ZrAsSe (Immm), (011) surface | r2SCAN+rVV10 | vacuum work function: 5.13 eV
Co1 Ga4 Ge2 Lu2(1 1 6) surface (I4/mmm, No. 139), NSP calculation | DFT (r2SCAN) | vacuum work function: 4.19 eV
rubidium peroxide(0 1 1) surface (Immm, No. 71) | DFT (r2SCAN) | γ$_{surf}$: 0.17 J m⁻²
Gd2 O5 Zr1(2 1 0) surface (Pnma, No. 62) | DFT (r2SCAN) | γ$_{surf}$: 0.91 J m⁻²
Gd2MgIr2 (P4/mbm) | DFT (r2SCAN) | formation energy: -0.63 eV/atom
Ac1 Nb1 O4(0 0 1) surface (I4$_1$/a, No. 88) | DFT (r2SCAN) (remark: on (001), next to Ac, Nb and O) | r²SCAN barrier height ΔE‡ for dissociating adsorbed H$_2$: 1.09 eV | r2SCAN E$_{act}$ for surface dissociation of H$_2$ (gas-phase initial state): 0.988 eV | final-state energy for H$_2$ dissociation onto adjacent sites (r2SCAN): 0.61 eV | r2SCAN TS energy for H$_2$ dissociation relative to the gas-phase molecule and clean surface: 0.99 eV
As2 Ba1 O6(0 2 1) surface (C2/c, No. 15) | the study of adsorption in HSE06+D4 (starting from r2SCAN's structures) | energy change on hydrogen adsorption using the HSE06 hybrid functional with Grimme's D4 dispersion: -0.356 eV
ZrAl4C4 (P-3m1) | DFT (r2SCAN) | volume: 11.8 Å^3/atom
B3 Mo5(2 1 3) surface (I4/mcm, No. 140) | DFT (r2SCAN) | vacuum work function: 4.44 eV
Ir1 La4 Te3 (Cmmm, No. 65) | r2SCAN+rVV10 | elongation of the equilibrium crystal shape: 1.04 | particle flatness (Wulff model): 1.001 | surface area fraction of the dominant form on the equilibrium crystal shape: 63 % | average surface energy γ$_{avg}$ of the Wulff particle: 0.67 J m⁻² | E$_f$ of a 5 nm nanoparticle: -1.367 eV/atom | degree of sphericity of the equilibrium crystal habit: 0.84
NpTaO4 (C2/c) | DFT (r2SCAN) | magnetic moment per atom: 0.00 μB per atom
Al2 Cu1 Li1 Te4 (I-4, No. 82) | DFT (r2SCAN) | bulk modulus K: 42 GPa
Co2 Se3 V1 (P2$_1$/m, No. 11) | DFT (r2SCAN) | formation energy: -0.51 eV/atom
cubic Sc2O3 (Ia-3) | PBE0 | volume: 11.8 Å^3/atom; vs measured: volume = 11.96 Å³/atom (diffraction)
CsZn4(BO3)3 (P2/c) | DFT (r2SCAN) | volume: 13.1 Å^3/atom
Sb1 Si11 Y20 (Amm2, No. 38) | DFT (r2SCAN) | formation energy: -0.81 eV/atom